According to OFR2, LaCuO3 [R-3c] (-1.2% uniaxial deformation along [11-20]) has a calculated bandgap energy of 0.0 eV.
According to r2SCANh+SOC, MgMoO4 [P21/c] has a calculated bandgap energy of 5.8 eV. Experimentally, MgMoO4 (C2/m) has a band gap of 4.97 eV (single crystal, optical absorption edge).
According to HSE06, BeZn2S3 [R3m] has a calculated lowest direct band-gap energy E_dir of 4.098 eV.
According to HSE06, Rh2In2Sn [P-3m1] ((0001) in-plane biaxial strain of +3%) (remark: without LO-TO splitting) has a highest Γ-point phonon frequency of 203 cm-1.
According to HISS+SOC, beta-AuSe (+1% uniaxial deformation along [001]) (remark: doubtful) has a calculated lowest direct band-gap energy E_dir of 1.821 eV.
At the r2SCAN+rVV10 level, FrIrF6 [R-3] shows a net magnetization of 0.2 μB/atom.
At the LDA level, V2IrC [R-3m] shows a density of electronic states g(E) within roughly 0.2 eV on either side of the Fermi level of 0.732 states/eV per atom and an average band velocity magnitude at E_F of 3.540 10⁵ m/s.
According to PBEsol, ordered Ga0.2Al0.8N [Immm] has an ε(0) of 22.
According to rVV10, MgCd2Cl6 [C2/m] has a cell volume per atom of 24 Å³ per atom.
According to HSE12, Cs2SrMgBi2 [P-4m2] has an electron effective mass m* of 0.13 m0.
At the r2SCANh level, wurtzite BP [P63mc] (+1% uniaxial deformation along [11-20]) shows a calculated lowest direct band-gap energy E_dir of 3.380 eV. As measured, BP (F-43m) has a smallest direct gap of 4.25 eV (film, photo- and electroreflectance).
At the PBEsol level, Cd6HgSe3Te4 [R3m] shows an elastic stiffness constant C44 of 12.38 GPa, a ν_VRH of 0.356, a longitudinal sound velocity v_l (polycrystalline) of 3.240 km s⁻¹, a v_t (polycrystal) of 1.530 km s⁻¹ and a Debye temperature Θ_D from the average sound velocity of 162.2 K.